Simulation summary

Crystal & Symmetry & Case & Method & Remark & Result & experiment \\
\hline
monoclinic Au$_{2}$Ni & C2/m & - & HSE06 & - & net magnetization 0.31 μB per atom & - \\
monoclinic ordered Ga$_{0.5}$Al$_{0.5}$P & Cm & - & PBEsol & - & hole eff. mass (directional harmonic avg.) 0.273 mₑ & - \\
tetragonal WNbO$_{4}$ & I4$_{1}$md & neutral Nb vacancy (VNb), 36-atom host supercell & HSE06 & - & DOS near E$_{F}$ (about ±0.4 eV) 0.222 states/eV per atom & - \\
Fe5Pt4Pd & P2/m & - & PET-OMat-S (machine-learned potential) & - & volume 13.0 Å³/atom & - \\
tetragonal RuNiLaBaO$_{6}$ & I$\bar{4}$ & - & PBEsol & doubtful: the moment doesn't fit the electron count, so bands are partly filled on this k-mesh & DOS near E$_{F}$ (about ±0.4 eV) 0.376 states/eV per atom; degree of spin polarisation around E$_{F}$ 25.12 %; maximum site-projected spin moment 1.609 Bohr magnetons & - \\
ZrSnSe4 & Imm2 & sheet, 1 layer & vdW-DF-cx & - & computed E$_{g}$^dir 1.075 eV & - \\
orthorhombic Al$_{2}$ZnO$_{4}$ & Cmcm & - & rigid-ion Morse (force field) & - & volume 8.4 Å³/atom & Al2ZnO4 (Fd-3m): volume = 9.46 Å³/atom (diffraction) \\
cubic AlIrNbLi(110) slab & F$\bar{4}$3m & 4.3 Å thick film & PBEsol & - & E$_{surf}$ 2.25 J m⁻² & - \\
hexagonal HfCo$_{6}$Si$_{4}$ & P$\bar{6}$m2 & - & r2SCAN & - & DOS near E$_{F}$ (about ±0.4 eV) 0.580 states/eV per atom & - \\
orthorhombic PtTa(001) slab & Pmma & 14.9 Å thick film & rev-vdW-DF2 & - & DOS near E$_{F}$ (about ±0.2 eV) 0.839 states/eV per atom & - \\
tetragonal Np$_{4}$O$_{4}$I$_{3}$Br & I4mm & - & SevenNet-l3i5 (machine-learned potential) & doubtful: it includes the strain energy of another functional's geometry & energy of mixing ΔE$_{mix}$ (reference states: NpOI and NpOBr, both in space group P4/nmm) -2.230 meV/atom & - \\
B1 NpSe & - & - & r2SCAN & - & computed bandgap energy 0.00 eV & - \\
monoclinic ordered Ge$_{0.625}$Si$_{0.375}$ & Pm & Mn replacing Si (MnSi) (site 2 of 3), substitution level 1/24 & HSE06 & doubtful & total magnetization of the cell 3 Bohr magnetons & - \\
trigonal Ga$_{2}$MoTa$_{3}$C$_{2}$ & P3m1 & - & r2SCAN & - & lattice parameter a 3.116 angstrom; c-axis length 13.29 angstrom & - \\
tetragonal AuK$_{5}$I$_{4}$ & I4/mmm & - & HSE06 & - & computed bandgap energy 3.47 eV & - \\
tetragonal TlLi$_{2}$AsS$_{4}$ & I$\bar{4}$2m & - & LDA & - & E$_{f}$ -0.81 eV atom⁻¹ & - \\